DFT results

hybrid DFT (HSE06) gives tetragonal Ba6MgAg intermetallic (I4/mmm, #139) a D(E) averaged from about 0.2 eV below to about 0.2 eV above E_F of 1.148 states/eV per atom, an isotropic shear modulus μ (Hill approximation) of 7.69 GPa, an E_VRH of 18.71 GPa, an elastic tensor component C11 of 19.55 GPa, an elastic tensor component C12 of 7.64 GPa and an elastic tensor component C13 of 6.88 GPa. DFT (PBEsol) predicts that Ba2BiCl (R-3m) has a m_h* (harmonic average over directions) of 0.426 mₑ, an isotropic shear modulus μ (Hill approximation) of 12.22 GPa, an E_VRH of 30.79 GPa, an elastic tensor component C11 of 45.49 GPa and an elastic tensor component C12 of 17.73 GPa. PET-MAD-S 1.6 (machine-learned potential) gives tetragonal palladium silver antimonide Pd5Ag2Sb (I4/mmm, #139) (remark: without LO-TO splitting) a highest phonon wavenumber at q = 0 (without LO–TO splitting) of 195 cm⁻¹. DFT (r2SCAN) gives orthorhombic barium calcium mercury phosphide BaCaHgP2 (Cmc21, #36) a calculated energy gap of 0.8 eV. DFT (r2SCAN) predicts that LiAgCu4Ga2S8 (Amm2) (at 10 GPa) has a D(E) averaged from about 0.4 eV below to about 0.4 eV above E_F of 0.559 states/eV per atom. DFT (r2SCAN) predicts that rhombohedral bismuth ruthenium aluminum oxide Bi2RuAlO6 (R-3, #148) (+1.5% biaxial strain in the (0001) plane, other dimensions held) has a mean nearest-neighbor separation of 2.037 angstrom, a shortest Bi nearest-neighbour distance of 2.375 angstrom and a maximum first-shell Bi–neighbour separation r_max of 2.436 angstrom. SevenNet-l3i5 (machine-learned potential) gives tetragonal Hf5FeZn4 intermetallic (P4/mmm, #123) (remark: doubtful: it relaxed to a cell whose proportions differ from the given one's by over 8%; without LO-TO splitting) a highest phonon wavenumber at q = 0 (without LO–TO splitting) of 179 cm⁻¹. DFT-LDA gives α-GeSe (Pnma) (at 2 GPa) a ΔH relative to the NaCl-type structure of 27.19 meV per atom. GW (G₀W₀@r2SCAN) predicts that β-indium monoselenide (at 1 GPa) has a calculated energy gap of 1.4 eV. Experimentally, InSe (P63/mmc) has a band gap of 1.34 eV (as the energy of the lowest free exciton, at 17 K, by optical absorption, on a single crystal). r2SCAN+D3(BJ) gives triclinic C6H12N2PdS4 (P-1, #2) (-3% biaxial strain in the (100) plane) a V/N of 11 Å³ per atom. PET-OMAD-S (machine-learned potential) gives trigonal indium copper titanium chloride InCuTiCl6 (P312, #149) (-1.5% biaxial strain in the (0001) plane) a V/N of 25 Å³ per atom. DFT (r2SCAN) predicts that orthorhombic Cu2GeS3TeZn (Aem2, #39) has a V/N of 20 Å³ per atom. SCAN0 predicts that monoclinic C4H10N4O2 (P21/c, #14) (+1.8% shear strain between [010] and [001]) has a calculated energy gap of 6.7 eV. WC gives cubic manganese rhodium cobalt silicide MnRhCoSi (F-43m, #216) a D(E) averaged from about 0.2 eV below to about 0.2 eV above E_F of 0.275 states/eV per atom, a mean Fermi velocity ⟨v_F⟩ of 5.798 10⁵ m/s, a spin polarization P close to the Fermi level of 87.70 % and a highest spin moment of any atom of 3.220 μ_B. MACE-MPA-0 (machine-learned potential) predicts that trigonal GeLi9Mg2O3 (P-3m1, #164) has a V/N of 14 Å³ per atom. hybrid DFT (HSE06) predicts that VCo3 (Pm-3m) (remark: doubtful: it includes the strain energy of another functional's geometry) has a formation energy of 0.3 eV per atom. SevenNet-0 (machine-learned potential) predicts that cubic lutetium zirconium sulfide Lu2Zr2S7 (Fd-3m, #227) has an isotropic shear modulus μ (Hill approximation) of 25.43 GPa, an E_VRH of 69.19 GPa, an elastic tensor component C11 of 136.3 GPa, an elastic tensor component C12 of 55.67 GPa, an elastic tensor component C44 of 18.52 GPa and a Poisson's ratio (Voigt–Reuss–Hill average) of 0.360. DFT-LDA gives tetragonal CaLiGa3 intermetallic (I-4m2, #119) (-1.5% uniaxial strain along [100]) a V/N of 18 Å³ per atom. DFT (r2SCAN) gives D03 GaMn3 (Fm-3m, #225) (remark: not the ground state) a formation energy of 0.0 eV per atom. PET-MAD-S 1.6 (machine-learned potential) predicts that Be2Mg3SSe4 (I-4m2) has an isotropic shear modulus μ (Hill approximation) of 27.01 GPa, an E_VRH of 70.18 GPa, an elastic tensor component C11 of 104.2 GPa, an elastic tensor component C12 of 22.11 GPa, an elastic tensor component C13 of 44.29 GPa and an elastic tensor component C33 of 95.95 GPa. DFT (r2SCAN) predicts that rhombohedral silver thallium oxide AgTlO2 (R-3m, #166) (+2.4% biaxial strain in the (11-20) plane) has a length of lattice vector c of 19.66 angstrom, a mass density of 8.572 g/cc, a mean nearest-neighbor separation of 2.149 angstrom, a shortest Ag nearest-neighbour distance of 2.105 angstrom, a maximum first-shell Ag–neighbour separation r_max of 2.105 angstrom and an ε_zz (z normal to the (11-20) plane) of -2.559 %. Experiment gives unstrained AgTlO2 (3-layer polytype, R-3m) a = 3.568, c = 18.818 Å (powder). PBEsol+D3(BJ) gives tetragonal Cl2FSn (I4/mmm, #139) (at 2 GPa) a V/N of 28 Å³ per atom. rev-vdW-DF2 predicts that hexagonal titanium molybdenum tantalum telluride TiMo2TaTe8 (P-6m2, #187) has a D(E) averaged from about 0.4 eV below to about 0.4 eV above E_F of 0.447 states/eV per atom. DFT-LDA predicts that NiAs-type barium oxide (P63/mmc, #194) (at 12 GPa) has a calculated E_g^dir of 2.207 eV. When BaO (NaCl type, Fm-3m) at ambient pressure is measured, the smallest direct gap is 3.98 eV (single crystal, 2 K, direct gap at X point). MS1 gives trigonal Ni2Cu3 intermetallic (P-3m1, #164) a D(E) averaged from about 0.2 eV below to about 0.2 eV above E_F of 0.996 states/eV per atom. rVV10 gives monoclinic C6H8N8Se8 (C2/m, #12) (at 3 GPa) a D(E) averaged from about 0.4 eV below to about 0.4 eV above E_F of 0.160 states/eV per atom. DFT (r2SCAN) gives rhombohedral B2Ga5InP8 (R3m, #160) (-0.8% uniaxial strain along [0001]) an energy difference ΔE with respect to the unstrained lattice of 0.797 meV per atom and a σ (uniaxial, tension positive) of -1.668 GPa. DFT (PBEsol) predicts that a free-standing 2D crystal of SeSn2Te (+1% biaxial strain in its plane) has an ionization potential (IP) of 4.2 eV. PET-OMat-S (machine-learned potential) predicts that trigonal RuRh4Ni5 intermetallic (P3m1, #156) has a V/N of 13 Å³ per atom. r2SCAN+rVV10 predicts that Ta3NbW2Ag2 (Pmm2) has a V/N of 17 Å³ per atom. DFT (r2SCAN) predicts that trigonal strontium rhodium gallium oxide SrRhGaO6 (P312, #149) has a formation energy of -1.4 eV per atom. MS-PBEl gives cubic HfCu4Zn intermetallic (F-43m, #216) (-1.5% uniaxial strain along [110]) a D(E) averaged from about 0.2 eV below to about 0.2 eV above E_F of 0.183 states/eV per atom.